We ran DFT-HSE06 on Mg2Hg4Se5S (space group Cm) (+1.5% biaxial strain in the (100) plane, other dimensions held) and found that its lowest optical phonon at the zone centre (negative if imaginary) is 28.03 cm⁻¹.
We ran DFT-r2SCAN on MgScCu2 (space group Fm-3m) and found that its formation energy is -0.21 eV per atom.
We ran DFT-PBEsol on ZnCa (space group P4/mmm) (in the EuZn lattice) and found that its mean distance to the nearest neighbour is 3.160 Å and its mean distance from the Ca site to its 8 nearest neighbours is 3.160 Å.
We ran BLYP on Sc3Zn2Ga (space group P-3m1) (+1.6% biaxial strain in the (0001) plane) and found that its density of states within about 0.2 eV of the Fermi level is 0.851 states/eV per atom.
We ran DFT-r2SCAN on Ni4TaHfSi4 (space group Cmmm) and found that its volume is 13.0 Å³ per atom.
When ordered ZnYCuAs1.5P0.5 (space group Cm) is calculated with HISS, the calculated band gap is 0.72 eV.
We ran DFT-HSE06 on ordered CdS0.25Se0.5Te0.25 (space group R3m) ((10-10) biaxial strain, ε = +1%) and found that its calculated smallest direct gap is 0.716 eV, its energy relative to the unstrained cell is 1.341 meV/atom and its mean in-plane stress, positive in tension is 0.726 GPa.
We ran DFT (LDA) on ordered Cd0.125Zn0.875S0.875Se0.125 (space group P3m1) and found that its calculated band gap is 0.60 eV.
We ran HSE06+BSE on RbLiTeO4 (space group I-4) and found that its binding energy of the lowest direct exciton is 2.433 eV and its energy of the lowest bright exciton is 3.437 eV.
When Pd3Ag (space group Pm-3m) is calculated with LAK (remark: doubtful), the mean Fermi velocity is 3.093 10⁵ m/s.
When W3HfSe4Te4 (space group Pmm2) is calculated with rVV10, the bulk modulus is 42 GPa.
We ran DFT-PBEsol on ZnTl2SiP4 (space group I-42m) and found that its hole mass (harmonic mean over directions) is 0.103 m_e, its shear modulus (Hill average) is 35.87 GPa, its Young's modulus (Hill average) is 91.97 GPa, its elastic constant C11 is 102.7 GPa and its elastic constant C12 is 52.84 GPa.
When AgSr2As (space group Fm-3m) is calculated with BEEF-vdW, the formation energy is -0.76 eV per atom.
We ran DFT-r2SCAN on ZnS (space group P3m1) (+2% biaxial strain in the (11-20) plane) and found that its volume is 20.1 Å³ per atom. As measured, unstrained ZnS (P63mc) has a volume of 19.81 Å³/atom (diffraction).
When H4SnNCl3 (space group R3) (at 1.5 gigapascals) is calculated with r2SCAN+D3(BJ), the lowest optical phonon at the zone centre (negative if imaginary) is 46.60 cm⁻¹.
When Ni2ZrCd (space group P4/mmm) is calculated with DFT-HSE06, the formation energy is -0.23 eV per atom.
We ran DFT-HSE06 on KNa2AsO4 (space group I-42m) and found that its calculated band gap is 5.44 eV.
We ran BEEF-vdW on MgLaAgIn (space group F-43m) and found that its formation energy is -0.35 eV per atom.
We ran DFT-HSE06 on ScY2Mg (space group P4/mmm) and found that its bulk modulus is 44 GPa.
We ran optB88-vdW on Al3NiRh2 (space group P4/mmm) and found that its formation energy is -0.93 eV per atom.
When Cu4PdSc (space group F-43m) is calculated with AM05, the volume is 13.2 Å³ per atom.
When Sn2Ru2LaY (space group P4mm) is calculated with DFT (LDA), the density of states within about 0.2 eV of the Fermi level is 0.753 states/eV per atom.
We ran PBEsol0+SOC on NbSc2LiO6 (space group R3) ((0001) biaxial strain, ε = +1.5%) (remark: without LO-TO splitting) and found that its highest zone-center phonon frequency is 748 cm⁻¹.
We ran vdW-DF-C09 on LaFBrI (space group R3m) and found that its lowest optical phonon at the zone centre (negative if imaginary) is 81.65 cm⁻¹.